DFT results

* CaSiF6 (R-3, #148): r²SCAN+rVV10 ΔHf -3.81 eV atom⁻¹; vs measured: CaSiF6 (tetragonal): formation enthalpy = -2824 kJ/mol (298.15 K)
* Rh3TlSnS2 (R-3m): HSE06 hybrid DFT calculated minimum direct band gap 0.39 eV, bandgap calculated with spin–orbit coupling (SOC) 0.13 eV
* half-Heusler LiGaSn, (110) surface: r²SCAN+rVV10 specific surface energy 0.94 J/m²
* U2Al3Si (R-3m, #166): r2SCAN meta-GGA ΔHf -0.31 eV atom⁻¹
* KSnAs (P6_3mc, #186): r²SCAN+rVV10 volume per atom 31.0 Å3/atom; vs measured: volume = 31.21 Å³/atom (diffraction)
* ZrAuIn (F-43m, #216): r2SCAN meta-GGA ΔHf -0.62 eV atom⁻¹
* Y2O2Te (I4/mmm, #139), (100) surface: r²SCAN+rVV10 ionization potential (semilocal DFT) 4.02 eV, electron affinity Eea calculated with a semilocal XC functional 2.59 eV
* ZrSnO3 (I4/m), (110) surface: r2SCAN meta-GGA E_vac − E_VBM 5.51 eV
* Ta2As4O11 (P-1, #2): r2SCAN meta-GGA shear modulus 32 GPa, tensile modulus 73 GPa
* BiTa3O9 (P2_1/m, #11): r²SCANh calculated minimum direct band gap 4.16 eV, bandgap calculated with spin–orbit coupling (SOC) 3.94 eV, calculated density 8.93 g cm⁻³, formation energy with respect to competing phases 15 meV/atom
* Cu2MoO4 (Fddd, #70), Ti_Mo: r²SCAN, against HSE06's band edges deepest defect transition level, from the nearer of the VBM and CBM 1.14 eV
* Sr2Bi2Te5 (P-3m1, #164), (0001) surface, against: Si: band alignment (HSE06, as a correction to r²SCAN+rVV10) electron barrier height Φe from silicon calculated with the HSE06 hybrid functional -0.06 eV, VBO relative to Si (HSE06, positive for a VBM below that of Si) -0.08 eV, minimum band offset relative to silicon (HSE06) -0.08 eV
* CaMgGeO4 olivine: r²SCAN+U net magnetic moment μ 0.00 Bohr magnetons per atom
* TiNiAs (Pnma, #62): r2SCAN meta-GGA lowest antisite pair formation energy 1.81 eV
* ScNbNi2Sn2 (I-42d), (105) surface, no spin: r2SCAN meta-GGA specific surface energy 2.11 J/m²
* TaP2 (C2/m, #12), He_i: r2SCAN meta-GGA He-induced change in net cell magnetic moment (one atom added) 0.00 μ_B
* NaGdCu6O8 (Pm-3, #200), ion: O, by: vacancy, directions: 1: a search for hops corrected in HSE06 (with a learned potential, which alone relaxed some or all structures) (remark: here with no correction for the supercell's size) O vacancy migration barrier along the lowest-energy path (HSE06) 0.68 eV
* wurtzite GaP, (10-10) surface: the study of adsorption in HSE06 (starting from r²SCAN's structures) H adsorption energy (HSE06) 0.32 eV
* Lu8FeGe3O20 (P1, #1): r2SCAN meta-GGA ΔHf -3.07 eV atom⁻¹
* CaRh2O4 (Pnma, #62), (201) surface: r2SCAN meta-GGA specific surface energy 1.87 J/m²
* KCu9Si4 (I4/mcm, #140), (110) surface: r2SCAN meta-GGA work function 3.28 eV
* MnP-type PdGe (Pnma, #62), (011) surface: r2SCAN meta-GGA meta-GGA (r2SCAN) adsorption energy for *H -0.164 eV, ΔE_CO* (r2SCAN) -0.56 eV, r²SCAN adsorption energy difference ΔE_H − ΔE_CO 0.39 eV
* InGaTe2 (P6_3mc, #186): r2SCAN meta-GGA calculated bandgap energy 0.76 eV
* Ag2HfTeO6 (R3, #146), La_Hf: the study of a defect (r²SCAN, against HSE06's band edges, with one trapped carrier's self-interaction removed) E_f(defect) at EF = (EV + EC)/2 for the most favorable chemical potentials 1.52 eV
* AgZn2BO4 (I-42m): r²SCAN+rVV10 volume per atom 10.3 Å3/atom
* AgCd8Zn3Te12 (P1): r2SCAN meta-GGA volume per atom 33.1 Å3/atom
* Sc4GeTe4 (C2/m, #12): r2SCAN meta-GGA volume per atom 27.0 Å3/atom
* Bi2HgSe4 (C2/m, #12): r²SCAN+rVV10 ΔHf -0.39 eV atom⁻¹
* Li3V6O16 (Pm, #6), (10-2) surface: r2SCAN meta-GGA specific surface energy 0.49 J/m²
* antifluorite Mg2Ge (Fm-3m): r2SCAN meta-GGA calculated density 3.12 g cm⁻³, formation energy with respect to competing phases -101 meV/atom, E_coh 2.79 eV atom⁻¹; vs measured: density = 3.086 g/cm³
* ZrNiPb half-Heusler: r²SCAN+rVV10 B0 127 GPa
* PtSi2 (Fm-3m, #225): r2SCAN meta-GGA B0 169 GPa